First-principles data

formula  space group  system  functional  result  lab value
In2GaSbAs2  No. 119  -  HISS  computed direct gap E_g,dir 0.523 eV  -
AgHg2GaSe3S  No. 8  -  PBEsol  compression modulus 56 GPa  -
ordered CuGa0.5Al0.5O2  No. 187  -  HSE06  computed band gap 2.79 eV  CuGa0.5Al0.5O2 (alloy, R-3m): band gap = 2.84 eV (optical absorption)
lithium copper aluminum sulfide LiCuAl2S4  No. 82  in the unit cell of LiCuAl2Se4  DD-RSH-CAM  computed direct gap E_g,dir 4.205 eV  -